Computed values

GaBeBO<sub>4</sub> in No. 82, (101) surface by DFT (r2SCAN) (remark: may be polar) => γ<sub>surf</sub> 1.67 J/m2
Zr<sub>3</sub>Li<sub>2</sub>N<sub>4</sub> in No. 166 by r²SCAN, harmonic => lowest Γ-point optical phonon frequency (r2SCAN, negative if imaginary) 104 cm⁻¹, r2SCAN frequency of the highest-lying Γ phonon before the LO-TO correction 637 cm⁻¹, lowest r2SCAN vibrational frequency among modes that double the unit cell (negative for an imaginary mode) 59 cm⁻¹, r²SCAN minimum phonon frequency (negative if imaginary, otherwise set to 0) 0 cm⁻¹, highest lattice vibrational frequency from the r2SCAN meta-GGA 637 cm⁻¹, ⟨ω<sub>ph</sub>⟩ (r2SCAN) 373 cm⁻¹
TaTi<sub>5</sub>Hf<sub>5</sub>CoCa<sub>4</sub>O<sub>28</sub> in No. 1 by hybrid DFT (HSE06) => calculated bandgap 3.62 eV
TaNbMo2C2N2 in P3m1 by DFT (r2SCAN) => r2SCAN plasma frequency 2.77 eV, r2SCAN square-wire resistivity ρ (w = 8 nm, T = 300 K) 46.2 μΩ-cm, r2SCAN electron-phonon resistivity at 77 K in the Ziman approximation 3.85 μΩ-cm, Drude relaxation time at 300 K (r2SCAN) 14.1 fs, phonon-limited (1/ρ)(dρ/dT) at T = 300 K from r2SCAN 0.454 % per K, ρ<sub>max</sub>/ρ<sub>min</sub> over crystal directions in r2SCAN 5.63
Cr<sub>3</sub>Al<sub>2</sub>Ca<sub>3</sub>O<sub>12</sub> in No. 230 by r²SCAN+U (remark: the magnetic order is undecided) => maximum on-site magnetic moment 1.53 Bohr magnetons, magnetisation μ<sub>0M</sub> 0.31 T, FM stabilisation energy against the most favourable competing order 0.0 meV per magnetic atom
TiSc<sub>4</sub>N<sub>5</sub> in No. 87 by DFT (r2SCAN) => theoretical density 4.54 g cm⁻³, signed distance to the hull of all other phases (positive above) 7 meV per atom, cohesive energy (E<sub>coh</sub>) 6.60 eV/atom, N(E<sub>F</sub>) 0.18 per eV per atom
GeTe<sub>3</sub>O<sub>8</sub> in No. 206 by DFT (r2SCAN) => magnetization M 0.00 Bohr magnetons per atom
Ga<sub>3</sub>ZnGeP<sub>5</sub> in No. 20, temperature: 300 by hybrid DFT (HSE06) => κ<sub>L</sub> along c at 300 K (HSE06, phonon BTE) 59.98 W m⁻¹ K⁻¹
NiCu3 in Pm-3m by DFT (r2SCAN) => G 58 GPa, elastic modulus 158 GPa
TaNiB2 in Pnma, (001) surface, no spin by DFT (r2SCAN) => γ<sub>surf</sub> 2.95 J/m2
KNaTiCl6 in P21 by r²SCAN+U+rVV10 => G 7 GPa, elastic modulus 18 GPa
SnFeCuLiS<sub>4</sub> in No. 7 by DFT (r2SCAN) => magnetization M 0.00 Bohr magnetons per atom
beta-Sb<sub>2</sub>O<sub>3</sub>, gap: G0W0, wavelength: 193, period: 100, width: 30, height: 150 by r²SCAN+rVV10 with the gap of G₀W₀@r²SCAN, with independent particles => index of refraction of the film at 193 nm 2.63, film extinction coefficient at 193 nm 1.04
ordered Mg<sub>0.5</sub>Cd<sub>0.5</sub>S in No. 122 by ensemble Monte Carlo (on r²SCAN's valleys corrected by HSE06) => electron ⟨v⟩ over the first 50 nm travelled at F = 100 kV/cm 1.52 10⁷ cm/s, v<sub>drift</sub> (electrons, F = 100 kV/cm) 1.75 10⁷ cm/s
Y2Cu12MgO16 in Fm-3 by r²SCAN+U => G 29 GPa, elastic modulus 82 GPa
CrSiB in No. 63 by a learned potential, on a structure that the potential relaxed and DFT didn't => mean atomic volume of the structure optimised with a machine-learned potential and not with DFT 9.48 A^3/atom, formation energy from a machine-learning potential on its own relaxed structure without DFT relaxation -0.217 eV/atom, ML-potential decomposition energy (negative if stable, structure relaxed by the potential and not by DFT) 99 meV per atom
barium nickelate in P6_3cm by hybrid DFT (HSE06) => calculated bandgap 3.27 eV
Hg<sub>2</sub>AsF<sub>6</sub> in No. 150 by r²SCAN, static, by perturbation theory => powder-averaged static SHG coefficient 4.70 pm/V, static SHG d<sub>max</sub> (parallel polarizations) 6.81 pm/V
K<sub>2</sub>Te<sub>3</sub> in No. 62 by an independent-particle absorption spectrum (r²SCAN+rVV10, shifted to HSE06's gap) => calculated offset of the absorption edge above E<sub>g</sub> 0.54 eV, birefringence at 589 nm 3.724, refractive index at 589 nm 4.20
calcite-type ScBO<sub>3</sub>, temperature: 300 by Boltzmann equation in r²SCAN => average κ<sub>L</sub> at 300 K (BTE, r2SCAN) 17.94 W m⁻¹ K⁻¹, smallest principal value of the lattice thermal conductivity tensor at 300 K from the Boltzmann transport equation with r²SCAN 17.15 W m⁻¹ K⁻¹, max/min LTC anisotropy at 300 K (DFT-r2SCAN + BTE) 1.07, r2SCAN BTE mode-averaged phonon linewidth normalized by frequency at 300 K 1.10 %, wave-like tunneling fraction of the lattice thermal conductivity at 300 K from the Boltzmann transport equation with r2SCAN 2.00 %; vs observed: thermal conductivity 23 W/(m K) (along c, 300 K, absolute steady-state longitudinal heat flow)
CdCuTlTe<sub>2</sub> in No. 62 by DFT (r2SCAN) => G 16 GPa, elastic modulus 40 GPa
LaCsTe<sub>2</sub> in No. 166 by r²SCAN+rVV10 => calculated bandgap 1.89 eV
RhFeLa<sub>2</sub>O<sub>6</sub> in No. 14 by DFT (r2SCAN) (remark: the magnetic order is undecided) => maximum on-site magnetic moment 3.80 Bohr magnetons, magnetisation μ<sub>0M</sub> 0.47 T
PbIn<sub>3</sub>Ni<sub>4</sub>TiZr<sub>3</sub>Li<sub>3</sub> in No. 160 by hybrid DFT (HSE06) => magnetization M 0.00 Bohr magnetons per atom
TmGeO in No. 166, (01-15) surface by DFT (r2SCAN) (remark: 4f levels left out) => IP 4.23 eV
Al<sub>2</sub>TeO<sub>6</sub> in No. 162, temperature: 300 by Boltzmann equation in PET-MAD, on a structure that the potential relaxed and DFT didn't => κ<sub>C</sub>/(κ<sub>P</sub> + κ<sub>C</sub>) at 300 K (phonon BTE, ML potential) 0.72 %, relative weight of the four-phonon channel in the scattering of phonons that carry heat, from MLIP-based Boltzmann transport at 300 K 1.7 %, Λ at κ<sub>cum</sub>/κ<sub>L</sub> = 0.5 (MLP-based phonon BTE, 300 K) 68.9 nm, lattice thermal conductivity κ<sub>a</sub> at 300 K (Boltzmann transport, ML potential) 36.22 W m⁻¹ K⁻¹, lattice thermal conductivity along the b axis at 300 K from the Boltzmann transport equation with a machine-learning potential 36.22 W m⁻¹ K⁻¹, c-axis lattice thermal conductivity at 300 K from the Boltzmann transport equation with a machine-learned potential 45.21 W m⁻¹ K⁻¹
zinc-blende BeO by DFT (r2SCAN) => incompressibility 225 GPa; vs observed: BeO (P63mc): bulk modulus 240 GPa
TiMo2C2 in P-3m1 by isotropic Eliashberg theory in r²SCAN => isotropic Eliashberg T<sub>c</sub> (r2SCAN) 1.0 K
TlDySe2 in R-3m by r²SCAN+rVV10 => volume 28.4 A^3/atom
Be<sub>9</sub>Co<sub>2</sub>B in No. 160 by isotropic Eliashberg theory in r²SCAN => isotropic Eliashberg T<sub>c</sub> (r2SCAN) 0.0 K
BeNa<sub>2</sub>F<sub>4</sub> in No. 40 by DFT (r2SCAN) => theoretical density 2.70 g cm⁻³, cohesive energy (E<sub>coh</sub>) 4.60 eV/atom; vs observed: BeNa2F4 (Pnma): density 2.47 g/cm³
MoSnLi<sub>2</sub>O<sub>6</sub> in No. 146 by r²SCAN+U => incompressibility 135 GPa